Task: estimate the DFT (r2SCAN) result for ordered TlSe0.5S0.5 (Fmmm).
Answer: crystallographic density D_x 7.67 g cm⁻³, energy relative to the most stable decomposition products 10 meV atom⁻¹ and energy of cohesion 2.76 eV atom⁻¹

Q: What does r2SCAN0, of the electrons alone, at long wavelengths give for benitoite-type BaSi4O9?
A: The optical anisotropy Δn is 0.022 and the refractive index n is 1.620.

Task: estimate the DFT (r2SCAN) result for a (210)-oriented surface of Nb-Al compound Nb3Al2 (P4/mbm).
Answer: specific surface energy 2.47 J/m2

Task: estimate the hybrid DFT (HSE06) result for BaY4Si5O17 (P21/m).
Answer: calculated smallest direct band-gap energy E_g,dir 6.66 eV and calculated fundamental gap including spin–orbit effects 6.64 eV

Task: estimate the DFT (r2SCAN) result for a (010)-oriented surface of cesium thallium mercury sulfide (CsTlHg2S4) (I222).
Answer: E_vac − E_VBM 6.16 eV

Task: estimate the DFT (r2SCAN) result for uranium hafnium nitride (UHf3N4) (R-3m) (remark: the magnetic order is undecided).
Answer: net magnetization 0.26 Bohr magnetons per atom

Task: estimate the DFT (r2SCAN) result for a (221)-oriented surface of lanthanum palladium selenide (LaPd3Se4) (Pm-3n).
Answer: specific surface energy 0.73 J/m2

Q: What does DFT (r2SCAN) give for Ti4ON3 (Pm-3m)?
A: The phonon-limited resistivity at 300 K along the most conductive direction (r2SCAN, with any spin-orbit correction) is 27.25 uOhm cm.

Q: What does hybrid DFT (HSE06) give for Ca2YW2O8(AsO4) (I41/a)?
A: The calculated fundamental gap including spin–orbit effects is 5.44 eV.

Q: What does the bands' velocities (r2SCAN, with PBEsol's spin-orbit correction) give for lead arsenide (Pb4As3) (R-3m)?
A: The ħω_p (r²SCAN) is 3.73 eV.

Task: estimate the DFT (r2SCAN) result for Cs3FeBr5 (I4/mcm).
Answer: G-modulus 7 GPa and E 17 GPa

Task: estimate the DFT (r2SCAN) result for a (10-11)-oriented surface of Ti-Al compound Ti7Al6 (R-3m).
Answer: workfunction 3.95 eV

Q: What does DFT (r2SCAN) give for the Th-Be compound ThBe13 (Fm-3c)?
A: The maximum phonon frequency ω_max at the Gamma point (no NAC) is 691 cm⁻¹, the minimum optical vibrational frequency is 114 cm⁻¹ and the RMS phonon frequency is 490 cm⁻¹.

Task: estimate the DFT (r2SCAN) result for terbium nickel silicide (Tb2NiSi3) (P6/mmm).
Answer: crystallographic density D_x 6.90 g cm⁻³, energy relative to the most stable decomposition products -21 meV atom⁻¹ and density of states at the Fermi energy 0.38 per eV per atom

Task: estimate the r2SCAN, with independent particles result for the Y-Ti-Pd compound YTiPd (P4/nmm).
Answer: extinction coefficient k of the film at 365 nm 2.10 and n (film, λ = 365 nm) 2.19

Q: What does DFT (PBEsol) give for the Ba-Rh-Bi compound BaRhBi (C2/m)?
A: The crystallographic density D_x is 8.68 g cm⁻³, the energy relative to the most stable decomposition products is 36 meV atom⁻¹ and the density of states at the Fermi energy is 0.45 per eV per atom.

Task: estimate the DFT (PBEsol) result for BaAuSb (P63/mmc).
Answer: calculated energy gap 0.00 eV

Q: What does evGW0 give for orthorhombic Ca2Si (Pnma)?
A: The calculated energy gap is 0.99 eV.
When it is measured, the band gap is 0.9 eV (298 K).

Q: What does DFT (r2SCAN) give for the Ba-Pd-In compound BaPd2In2 (P4/nmm)?
A: The net magnetization is 0.00 Bohr magnetons per atom.

Q: What does revTPSS give for the Ta-Al compound Ta3Al (Pm-3n)?
A: The net magnetization is 0.00 Bohr magnetons per atom.

Q: What does AMSET without the carriers' screening of phonons (r2SCAN's bands fitted to HSE06's, with spin-orbit coupling) give for CdInPS (R3m)?
A: The polar optical phonon (POP) fraction of intrinsic electron scattering at 900 K is 95 %, the best-to-worst-axis S²σ ratio at 900 K from AMSET, at the electron concentration that maximizes the best-axis S²σ is 1.2, the AMSET power factor at 900 K and optimal electron doping along the most favourable axis is 6.7 μW/(cm K²), the electrical conductivity at an electron concentration of 10¹⁹ cm⁻³ and 900 K (AMSET) is 147 S/cm and the μ_e (n = 10¹⁹ cm⁻³, 900 K, AMSET) is 92 cm²/(V s).

Q: What does DFT (r2SCAN) give for Mg4CuIn3 (P4/mmm)?
A: The K_0 is 52 GPa.

Task: estimate the DFT (r2SCAN) result for BaPdGe2 (Cmcm).
Answer: avg. imaginary dielectric constant from band-to-band transitions (800–2500 nm) 23.5, volume-normalized absorption cross-section of a small spherical particle in water, averaged over λ = 700–1350 nm 8.6 μm² per μm³ and volume-normalized absorption cross-section of a small spherical particle in water, averaged over λ = 400–700 nm 22.0 μm² per μm³

Q: What does Boltzmann equation in r2SCAN+rVV10 give for calcium zinc phosphide (CaZn2P2) (P-3m1)?
A: The fraction of the phonon thermal conductivity carried by interband tunneling at 300 K (r2SCAN BTE) is 2.00 %, the anisotropy factor κ_lat(max)/κ_lat(min) at T = 300 K from the BTE with the r2SCAN meta-GGA is 1.51, the lattice thermal conductivity along the least conductive direction at 300 K (BTE, r2SCAN) is 5.30 W/(m K), the average relative linewidth ⟨Γ/ω⟩ at 300 K from the r2SCAN phonon Boltzmann equation is 2.20 % and the average lattice thermal conductivity at 300 K (r2SCAN+rVV10) is 7.09 W/(m K).
In the lab, CaZn2P2 (P-3m1) shows a thermal conductivity of 3.3 W/(m K) (295 K, experimental lattice thermal conductivity).